DFT results

At the rev-vdW-DF2 level, Mg3I5Cl in P31m, No. 157 shows an incompressibility of 17 GPa.

At the MACE-MPA-0 (machine-learned potential) level, BaSrAl8 in C2/m, No. 12 shows an incompressibility of 55 GPa.

At the MACE-MPA-0 (machine-learned potential) level, CdSnO3 in R32 shows an incompressibility of 138 GPa. In the lab, CdSnO3 (phase not stated) shows a bulk modulus of 185 GPa.

At the PBEsol level, Na4Br3Cl in Pm-3m, No. 221 shows an incompressibility of 23 GPa.

At the rVV10 level, Pt2O2SeS in Pm shows an incompressibility of 82 GPa.

According to PBEsol, Sc2Ga3AlN6 in P3m1, No. 156 has an incompressibility of 226 GPa.

At the PBEsol level, Ni in Fm-3m shows an incompressibility of 233 GPa. In the lab, it shows a bulk modulus of 188 GPa (fcc, 0 K).

At the PBEsol level, Pd3Ag2CuSn2 in Pmm2, No. 25 shows an incompressibility of 143 GPa.

According to PET-MAD-S 1.6 (machine-learned potential), YSc2N3 in P-3m1 has an incompressibility of 172 GPa.

According to MEAM (force field), CoNi4Al5 in P4/mmm, No. 123 has an incompressibility of 158 GPa.

According to MACE-MPA-0 (machine-learned potential), PtPdGeSi in Pmn21, No. 31 has an incompressibility of 143 GPa.

At the PET-MAD-S 1.6 (machine-learned potential) level, WMoN2 in P3m1, No. 156 shows an incompressibility of 295 GPa.

According to PBE, B1 ZnO has an incompressibility of 166 GPa. As measured, it has a bulk modulus of 202.5 GPa (powder, 300 K, high-pressure X-ray diffraction).

According to r2SCAN, BaNb2O6 in P-31m, No. 162 has an incompressibility of 94 GPa.

At the PET-OMat-S (machine-learned potential) level, TiNiSi4 in R-3m, No. 166 shows an incompressibility of 121 GPa.

According to optB88-vdW, HfZrCl8 in P2, No. 3 has an incompressibility of 17 GPa.